Calculated properties

SevenNet-l3i5 (machine-learned potential) predicts that Ni4Pt3Co in No. 123 (remark: without LO-TO splitting) has a highest zone-center phonon frequency of 276 cm-1.
PET-OMAD-S+D3(BJ) (machine-learned potential) gives ZnAg2SiSe2Te2 in No. 5 (remark: without LO-TO splitting) a highest zone-center phonon frequency of 397 cm-1.
rVV10 predicts that tetrafluorobenzene (C6H2F4) in No. 14 (at 2 GPa) (remark: without LO-TO splitting) has a highest zone-center phonon frequency of 3183 cm-1.
SevenNet-l3i5 (machine-learned potential) predicts that GeBi2Te4 in No. 119 (remark: without LO-TO splitting) has a highest zone-center phonon frequency of 107 cm-1. When GeBi2Te4 (R-3m) is measured, the highest zone-centre phonon is 159.8 cm⁻¹ (single crystal, 4 K, Raman scattering).
SevenNet-0 (machine-learned potential) gives VBBiO in No. 129 (remark: without LO-TO splitting) a highest zone-center phonon frequency of 590 cm-1.
PET-OMAD-S (machine-learned potential) gives Mg4ZnSeTe4 in I-4m2 (remark: without LO-TO splitting) a highest zone-center phonon frequency of 292 cm-1.
SevenNet-0 (machine-learned potential) gives IrMn2Al3 in P4/mmm (remark: without LO-TO splitting) a highest zone-center phonon frequency of 308 cm-1.
DFT (PBEsol) gives CsRbBr2I4 in R-3m (remark: without LO-TO splitting) a highest zone-center phonon frequency of 168 cm-1.
SevenNet-l3i5 (machine-learned potential) predicts that CaBSbO5 in No. 152 (remark: without LO-TO splitting) has a highest zone-center phonon frequency of 1077 cm-1.
DFT (PBEsol) predicts that NbHfAgC in No. 10 (remark: without LO-TO splitting) has a highest zone-center phonon frequency of 661 cm-1.
DFT (PBEsol) gives RbKCs2Se6 in No. 8 (remark: without LO-TO splitting) a highest zone-center phonon frequency of 245 cm-1.
DFT (r2SCAN) gives SiO2 in I41/amd (+1% uniaxial strain along [100]) (remark: without LO-TO splitting) a highest zone-center phonon frequency of 1258 cm-1. Measurements on unstrained SiO2 (rutile (stishovite), P42/mnm) find a highest zone-centre phonon of 967 cm⁻¹ (Raman scattering).